Crystal & Space group & System & Theory & Remark & Result & expt. \\
\hline
Li$_{2}$SiF$_{6}$ & R3, no. 146 & - & HSE06 & - & net magnetic moment μ 0.00 μB/atom & - \\
ordered LuI$_{1.25}$Cl$_{1.75}$ & C2, no. 5 & - & r2SCAN+rVV10 & - & cell volume per atom 44.3 Å3/atom & - \\
ScHBr$_{2}$ & P6$_{3}$/mmc, no. 194 & - & r2SCAN+rVV10 & - & formation energy from the elements -1.53 eV atom⁻¹ & - \\
RbBiSe$_{2}$ & R$\bar{3}$m, no. 166 & - & r2SCAN+rVV10 & - & net magnetic moment μ 0.00 μB/atom & - \\
V5Fe8Al3 & Pm-3m & - & r²SCAN & - & cell volume per atom 11.7 Å3/atom & - \\
LiMoO$_{2}$ & R$\bar{3}$m, no. 166 & - & r2SCAN+U+rVV10 & - & calculated density 5.61 g cm⁻³; ΔE vs. competing phases -34 meV per atom & - \\
Lu$_{2}$CrFeSi$_{4}$ & Amm2, no. 38 & spin-unpolarized & r²SCAN & - & cell volume per atom 16.0 Å3/atom & - \\
BaFe$_{2}$S$_{3}$ & Cmcm, no. 63 & - & PBEsol & - & calculated density 5.09 g cm⁻³; total DOS at the Fermi energy 0.32 per eV per atom & - \\
orthorhombic BaSiO$_{3}$ & - & - & PBE & - & calculated VBM–CBM gap 4.63 eV & - \\
CrNbOF5 & P1 & - & r2SCAN+U & - & net magnetic moment μ 0.00 μB/atom & - \\
URhB4 & Pbam & - & r²SCAN & the magnetic order is undecided & maximum local magnetic moment 1.73 μB; volume magnetization μ$_{0M}$ 0.00 T; absolute value of the spin polarization at E$_{F}$ 0.0 %; min(E$_{non}$-FM) − E$_{FM}$ -3 meV per magnetic atom & - \\
BaHf$_{2}$O$_{5}$ & I4/mcm, no. 140 & - & r²SCAN & - & calculated smallest valence-to-conduction band separation at the same k-point 3.02 eV & - \\
C$_{5}$H$_{4}$O$_{2}$S$_{2}$ & P$\bar{1}$, no. 2 & - & r2SCAN+D4 & - & cell volume per atom 12.1 Å3/atom & - \\
Ba$_{4}$SnTeS$_{4}$ & P2$_{1}$/m, no. 11 & - & r²SCAN & - & formation energy from the elements -1.98 eV atom⁻¹ & - \\
CoMn(CN)$_{3}$ & P$\bar{1}$, no. 2 & - & r²SCAN & - & formation energy from the elements 0.14 eV atom⁻¹ & - \\
Cr$_{2}$GeO$_{5}$ & C2/c, no. 15 & - & r2SCAN+U & - & net magnetic moment μ 0.00 μB/atom & - \\
BeB$_{2}$C$_{2}$ & Cc, no. 9 & - & DD-r2SCANH & - & calculated VBM–CBM gap 2.41 eV & - \\
CaCrB$_{2}$O$_{5}$ & P$\bar{1}$, no. 2 & - & r2SCAN+U+rVV10 & - & formation energy from the elements -2.70 eV atom⁻¹ & - \\
NaAgFe$_{2}$O$_{4}$ & P6$_{3}$/mmc, no. 194 & - & r2SCAN+U & - & formation energy from the elements -1.48 eV atom⁻¹ & - \\
Gd$_{2}$MnFeC$_{4}$ & P$\bar{4}$m2, no. 115 & - & r²SCAN & - & net magnetic moment μ 0.00 μB/atom & - \\
Rh2FeAl & Fm-3m & - & r²SCAN & - & maximum local magnetic moment 3.44 μB; volume magnetization μ$_{0M}$ 0.99 T; absolute value of the spin polarization at E$_{F}$ 77 %; min(E$_{non}$-FM) − E$_{FM}$ 117.6 meV per magnetic atom & - \\
Rb2AgAs & Cmcm & - & r2SCAN+rVV10 & - & calculated density 4.58 g cm⁻³; ΔE vs. competing phases -34 meV per atom; cohesion energy 2.44 eV atom⁻¹ & - \\
Li$_{2}$CrO$_{4}$ & R3, no. 146 & - & PBE & - & formation energy from the elements -2.04 eV atom⁻¹ & Li2CrO4 (R-3): formation enthalpy -1389 kJ/mol, or -2.056 eV/atom (298.15 K, National Bureau of Standards evaluation of thermochemical measurements) \\
(110) pyrochlore Y$_{2}$Ti$_{2}$O$_{7}$ surface & - & - & r²SCAN & - & VBM depth below vacuum 5.90 eV & - \\
Sc$_{2}$RhAl$_{3}$ & P6$_{3}$/mmc, no. 194 & - & r²SCAN & - & net magnetic moment μ 0.05 μB/atom & - \\
MgHf$_{3}$Os$_{2}$Cu & I4mm, no. 107 & - & r²SCAN & - & calculated VBM–CBM gap 0.00 eV & - \\
LiMo2O4 & P-1 & - & r2SCAN+rVV10 & - & shear modulus of elasticity 51 GPa; Young's modulus (Y) 129 GPa & - \\
K$_{4}$CrAgAs$_{3}$ & P2$_{1}$/m, no. 11 & - & r2SCAN+rVV10 & - & cell volume per atom 30.1 Å3/atom & - \\
Zr$_{7}$Be$_{2}$Te$_{2}$ & Imm2, no. 44 & - & r²SCAN & - & calculated density 6.51 g cm⁻³; cohesion energy 5.17 eV atom⁻¹; total DOS at the Fermi energy 0.83 per eV per atom & - \\
Ni$_{4}$O$_{5}$ & C2/m, no. 12 & - & r2SCAN+U & - & cell volume per atom 9.8 Å3/atom & - \\
Sn$_{3}$Se$_{4}$ & Cmc2$_{1}$, no. 36 & - & PBE & - & cell volume per atom 29.9 Å3/atom & - \\
hexagonal perovskite RbNiCl$_{3}$ & - & - & r2SCAN+U+rVV10 & - & net magnetic moment μ 0.00 μB/atom & - \\